rVV10 predicts that 2H graphite (carbon) (uniaxial strain ε = +1.5% along [1-100]) has a R(589 nm) of 27.68 %, a refractive index at a wavelength of 589 nm of 2.538, an extinction coefficient k at 589 nm of 1.233, a refractive index at a wavelength of 193 nm of 0.978 and an extinction coefficient k at 193 nm of 0.361. In the lab, unstrained C (graphite, P63/mmc) shows a refractive index of 2.5 (at 589 nm).

HSE06+D3 predicts that bcc sulphur hexafluoride (under an applied pressure of 6 GPa) (remark: doubtful: the pseudopotential, basis or grid may have caused an error) has a volume of 11.1 Å³ per atom. In experiments on SF6 (C2/m) at ambient pressure, the volume is 12.64 Å³/atom (diffraction).

PBEsol predicts that EuSrTi2O6 [I-42m] has a cell length a of 5.456 Å, a c-axis length of 7.842 Å, a ρ_calc of 6.136 g/cm³, a nearest-neighbor distance averaged over all atoms of 2.073 Å, a shortest Eu–X distance (X in the first shell) of 2.506 Å and a d_max from Eu to its first coordination shell of 3.009 Å.

r²SCAN predicts that Hf2SSeTe2 [Pmm2] (at 0.5 GPa) has a volume of 28.7 Å³ per atom.

HSE06 gives Sc4Sb2PSe [P4/mmm] (remark: without LO-TO splitting) a highest Γ-point phonon frequency of 279 cm^-1.

SCAN+rVV10 gives Sc2HfAs3 [I4/mmm] a volume of 19.8 Å³ per atom.

TM gives HgTa2O6 [P4_2/mnm] a formation energy per atom of -2.29 eV per atom.

r²SCAN gives SrAg2GeS3Se [P1] a volume of 23.4 Å³ per atom.

M06-HF predicts that C18H12Br4 [P-1] (+2.4% biaxial strain in (001), no Poisson relaxation) has a calculated lowest direct bandgap of 6.781 eV.

GAM gives CsRbIrCl4Br2 [I-4m2] (+3.6% biaxial strain in the (001) plane) (remark: doubtful: the average over energy may be far from the value at the Fermi level itself, and can even change the other way) a density of states N(E) averaged over approximately EF ± 0.2 eV of 0.735 states/eV per atom.

r²SCAN gives ZrTa2WC4 [C2/m] a volume of 11.3 Å³ per atom.

HSE06 gives TiCo6Ge6 [P6/mmm] a density of states N(E) averaged over approximately EF ± 0.4 eV of 0.294 states/eV per atom.

MS-PBEl predicts that HfMoS3Te [P3m1] (lattice fixed to that of HfZrS3Te) (remark: doubtful: the average over energy may be far from the value at the Fermi level itself, and can even change the other way) has a density of states N(E) averaged over approximately EF ± 0.2 eV of 0.573 states/eV per atom.

r2SCAN+rVV10 predicts that KLiMnCl6 [P312] has a volume of 25.3 Å³ per atom.

N12 gives Ti5Ge3C [P6_3/mcm] a volume of 13.9 Å³ per atom.

r²SCAN predicts that ZrW3 [Immm] has a ρ_calc of 15.55 g/cm³, a nearest-neighbor distance averaged over all atoms of 2.762 Å, a cell length a of 3.227 Å, a lattice parameter b of 4.594 Å, a c-axis length of 9.259 Å and an average distance from the Zr site to its 14 nearest neighbors of 3.004 Å.

r²SCAN gives Bi2AsSeCl [I-4m2] (at 0.5 GPa) (remark: doubtful: the average over energy may be far from the value at the Fermi level itself, and can even change the other way) a density of states N(E) averaged over approximately EF ± 0.2 eV of 0.061 states/eV per atom.

SevenNet-l3i5 (machine-learned potential) gives Cu4HfGeO8 [C2/m] a lowest zone-center optical phonon frequency (negative if imaginary) of 76.48 cm^-1.

PBEsol predicts that Y5ScIr3Pd3 [Imm2] (remark: without LO-TO splitting) has a highest Γ-point phonon frequency of 230 cm^-1.

r²SCAN predicts that CrPt7 [I4/mmm] has a formation energy per atom of -0.18 eV per atom.

HSE06 predicts that TaMoW2Co8 [P3m1] has a formation energy per atom of 0.56 eV per atom.

PBEsol predicts that Hf3O [R32] (remark: doubtful) has a nearest-neighbor distance averaged over all atoms of 2.221 Å, a c-axis length of 30.39 Å and an average distance from the Hf site to its 2 nearest neighbors of 2.222 Å.

evGW0@PBEsol gives mercury(I) fluoride (HgF) [I4/mmm] (under an applied pressure of 0.5 GPa) a calculated E_gap of 3.29 eV.

r2SCANh gives ordered Cd0.5Zn0.5SnO2 [Imm2] a calculated E_gap of 1.46 eV.

r2SCAN+rVV10 gives W2MoVTe8 [P3m1] (under biaxial strain of +1.5% in the (0001) plane) a volume of 26.5 Å³ per atom.

r²SCAN gives ordered Ba0.5Sr0.5Nb2O6 [P2/m] (under biaxial strain of +2.4% in the (100) plane) a cell length a of 5.868 Å, a lattice parameter b of 3.966 Å, a c-axis length of 10.75 Å, a ρ_calc of 5.233 g/cm³, a nearest-neighbor distance averaged over all atoms of 1.994 Å and a shortest Nb–X distance (X in the first shell) of 1.876 Å.

LDA predicts that Hg3Mg5S7Se [P3m1] (+2% biaxial strain in the (0001) plane) has a hole conductivity effective mass (directional harmonic mean) of 0.365 mₑ.

r²SCAN predicts that Zn2TaN3 [C2/m] has a formation energy per atom of -0.49 eV per atom.

PET-OMat-S (machine-learned potential) predicts that FeNi9Zn2 [P4/mmm] (under an applied pressure of 5 GPa) has a volume of 10.9 Å³ per atom.

BEEF-vdW predicts that Au4Ga3Sb [I4/mmm] (lattice fixed to that of Au4Sn3Sb) has a density of states N(E) averaged over approximately EF ± 0.2 eV of 0.426 states/eV per atom.

r²SCAN gives Na4Y2ScInS8 [C2/m] a CBM effective mass of 0.32 mₑ.

PET-OMAD-S (machine-learned potential) gives SnIn2GeP4 [Fmm2] (+3% biaxial strain in the (001) plane) a strain energy per atom of 9.535 meV atom⁻¹ and a mean in-plane stress (negative in compression) of 2.084 GPa.